Simulation summary

Crystal  Space group  System  Theory  Result  observed
SrSnN2 (strontium tin nitride)  I-42d  -  HSE06  crystallographic density Dx 5.724 g/cm^3; mean nearest-neighbour distance 2.195 Å; lattice parameter a 5.890 Å; length of lattice vector c 7.839 Å; mean Sr-site bond distance (CN = 4) 2.577 Å  -
Ta2O5 (tantalum oxide)  C2/m  at p = 9 GPa  MS2  V/N 12.9 Å³ per atom  Ta2O5 (Pmmm) at ambient pressure: volume 12.73 Å³/atom (diffraction)